Simulation summary

ordered Mg0.5Hg0.5Se0.75Te0.25 (space group P3m1, No. 156) | SevenNet-l3i5 (machine-learned potential) | mean atomic volume: 30.7 Å³/atom
ordered In0.2Sc0.2Ga0.2Al0.4N (space group Cm, No. 8) | PET-OMAD-S (machine-learned potential) | mean atomic volume: 12.3 Å³/atom
Ca4Nb2O9 (calcium niobium oxide) (space group P63/m, No. 176) | r²SCAN | electron effective mass: 2.10 m_0
Al8As3N5 (space group I-4m2, No. 119) | optB86b-vdW (remark: doubtful: it includes the strain energy of another functional's geometry) | enthalpy of formation: -0.78 eV per atom
Au2In (space group I4/mmm) | mBEEF | mean atomic volume: 18.8 Å³/atom
TiMoGe (titanium molybdenum germanide) (space group I4/mmm, No. 139) | MACE-MPA-0 (machine-learned potential) | enthalpy of formation: -0.46 eV per atom
ordered Cd0.2Hg0.8Se0.2Te0.8 (space group R3m, No. 160), +4.5% (11-20) biaxial strain | r²SCAN | relative change in the (11-20) interplanar spacing: -3.722 %
CaZrO3 (space group R3c) | LDA | mean atomic volume: 12.7 Å³/atom [experiment: CaZrO3 (Pm-3m): volume = 12.99 Å³/atom (diffraction)]
ordered K2NaAs0.5P0.5 (space group P-6m2, No. 187) | r2SCAN0 | theoretical bandgap energy: 1.72 eV
TiO (titanium oxide) (space group P-62m, No. 189), +4.5% (0001) biaxial strain | GFN1-xTB (tight binding) | theoretical bandgap energy: 0.00 eV
MgHfAg4 (space group Cmmm) | HSE06 | incompressibility: 99 GPa
CoPdAgIn (space group Pmmm), +4.5% shear strain between [001] and [010] | PBEsol (remark: doubtful: it relaxed to a cell whose proportions differ from the given one's by over 8%) | lowest optical phonon frequency at Γ (imaginary shown as negative): 81.47 cm-1
intermetallic ReFe2In (space group Fm-3m, No. 225) | LDA | theoretical bandgap energy: 0.00 eV
hexagonal B2Hf, +2% uniaxial deformation along [1-100] | rVV10 | theoretical bandgap energy: 0.00 eV [experiment: unstrained B2Hf (P6/mmm): band gap = 0 eV (a metal, no gap)]
CuPtF6 (copper platinum fluoride) (space group R-3, No. 148), +1% uniaxial deformation along [0001] | SevenNet-0 (machine-learned potential) (remark: without LO-TO splitting) | ω_max(Γ): 515 cm-1
ordered Ga0.5Al1.5NSb (space group P-4m2, No. 115) | LDA | average DOS within approximately ±0.2 eV of the Fermi level: 0.218 states/eV per atom
intermetallic Ir5Pt (space group Cmmm, No. 65), -1% (001) biaxial strain | r²SCAN | lowest optical phonon frequency at Γ (imaginary shown as negative): 111.5 cm-1
Cs2PdS2 (space group Immm) | HSE06 | theoretical bandgap energy: 2.25 eV
intermetallic Ti4PdHg (space group P4/mmm, No. 123) | HSE06 | theoretical bandgap energy: 0.00 eV
In2O3 (indium oxide) (space group Pbcn, No. 60), +1.5% (010) biaxial strain | PBE0-1/3 | lowest optical phonon frequency at Γ (imaginary shown as negative): 98.49 cm-1
MgSeSn4Te4 (space group I4mm, No. 107) | PBEsol | lowest optical phonon frequency at Γ (imaginary shown as negative): -35.62 cm-1
intermetallic CuPtAl2 (space group Cmmm, No. 65) | vdW-DF | theoretical bandgap energy: 0.00 eV
intermetallic CrRh (space group P4/mmm, No. 123) | MACE-MPA-0 (machine-learned potential) | incompressibility: 185 GPa
RhAl2 (space group Cmcm) | BEEF-vdW | mean atomic volume: 14.4 Å³/atom